Computed values

At the PET-MAD-S 1.6 (machine-learned potential) level, InSbTe2 (space group C2/m, monoclinic) shows an atomic volume of 37.4 Å³ per atom. According to DFT-PBEsol, rock-salt SnTe (space group Fm-3m) (-2.4% uniaxial strain along [001]) has an atomic volume of 30.4 Å³ per atom. When unstrained SnTe (Fm-3m) is measured, the volume is 31.55 Å³/atom (diffraction). At the DFT-HSE06 level, FePdAl2 (space group P4/mmm) shows an elastic stiffness c13 of 112.0 GPa, an elastic stiffness c33 of 323.0 GPa, an elastic stiffness c44 of 110.9 GPa, a Poisson's ratio (Voigt–Reuss–Hill average) of 0.257, a longitudinal sound velocity vl (polycrystalline) of 6.791 km/s and a vt (polycrystal) of 3.883 km/s. According to PET-MAD-S 1.6 (machine-learned potential), TaIr2 (space group P6422, hexagonal) has a lowest ω_opt(Γ) (< 0 if imaginary) of -84.86 1/cm. At the HSE06+D3(BJ) level, AgC4N3 (space group Ima2, orthorhombic) shows an energy at which optical absorption first reaches 10 per micrometre of 4.860 eV, a reflectivity R(λ = 589 nm) of 9.741 %, a refractive index at a wavelength of 589 nm of 1.907, a k (589 nm) of 0.000, a refractive index at a wavelength of 193 nm of 1.621 and a k (193 nm) of 1.571. At the DFT-HSE06 level, LaYSbAs (space group R3m) shows a heat of formation of -1.61 eV atom⁻¹. At the OFR2 level, Ge3Si5C8 (space group P3m1) shows a D(E) averaged from about 0.4 eV below to about 0.4 eV above EF of 0.209 states/eV per atom. At the optB88-vdW level, C24H12Cl4N4O2S8 (space group P-1, triclinic) (at 2 GPa) shows a calculated band gap of 0.00 eV. According to MS-PBEl, SbAl4N2As3 (space group I-4m2, tetragonal) (remark: doubtful) has a D(E) averaged from about 0.2 eV below to about 0.2 eV above EF of 0.317 states/eV per atom. At the DFT-PBEsol level, VBAsO (space group P4/nmm, tetragonal) shows a magnetic moment per atom of 0.66 μB/atom. According to DFT-HSE06, HfRhPb (space group Pnma, orthorhombic) has a D(E) averaged from about 0.4 eV below to about 0.4 eV above EF of 0.446 states/eV per atom. At the DFT-r2SCAN level, CuTaVO6 (space group P1, triclinic) (remark: not the ground state) shows a lattice parameter along the a axis of 3.732 Å, a unit-cell edge length b of 4.995 Å, a unit cell dimension c of 6.424 Å, a mass density of 6.237 g/cm³ and an avg. NN distance rNN of 1.809 Å. At the rev-vdW-DF2 level, Mg2AsN3 (space group Cmc21, orthorhombic) (remark: doubtful: it includes the strain energy of another functional's geometry) shows a heat of formation of -0.56 eV atom⁻¹. According to PBEsol+U, RbNiO6I (space group P312, trigonal) (at 3 GPa) (remark: doubtful) has a hole effective mass (harmonic mean over directions) of 4.137 m0. At the rVV10 level, C25H20BrNO3 (space group P1, triclinic) (at 1.5 GPa) shows a longest H–neighbour distance in the first coordination sphere of 1.103 Å and a ΔV/V0 of -7.901 %. At the DFT-HSE06 level, MgIr2Al2 (space group Pmmn, orthorhombic) shows a calculated band gap of 0.00 eV. At the rVV10 level, C3H4I2O2 (space group P21/c, monoclinic) shows an atomic volume of 16.0 Å³ per atom. In experiments on C3H4I2O2 (P21/c), the volume is 16.35 Å³/atom (130 K, diffraction). According to r2SCAN+D3(BJ), C2P2O6Te2 (space group C2/c, monoclinic) (at 6 GPa) has a mass density of 5.138 g/cm³, an avg. NN distance rNN of 1.568 Å and an average of the 2 shortest interatomic distances from the Te site of 2.198 Å. At the DFT-HSE06 level, ordered W0.75Mo0.25O3 (space group I4mm, tetragonal) shows a calculated direct gap Eg,dir of 1.448 eV and an optical transition energy (median) of 5.810 eV. According to DFT-PBEsol, La6GaPb2 (space group Amm2, orthorhombic) (remark: doubtful: it relaxed to a cell whose proportions differ from the given one's by over 8%) has a heat of formation of -0.49 eV atom⁻¹. According to DFT-HSE06, Pb3S2Te (space group P63mc, hexagonal) has a calculated direct gap Eg,dir of 2.162 eV. At the DFT-PBEsol level, ErSc2Ga4 (space group I4/mmm) (remark: doubtful) shows a heat of formation of -0.63 eV atom⁻¹. At the DFT-PBEsol level, Y2SiCrO8 (space group I-4, tetragonal) shows a calculated band gap of 0.90 eV. At the DFT-r2SCAN level, Y5FeAg4 (space group P4/mmm, tetragonal) shows a calculated band gap of 0.00 eV.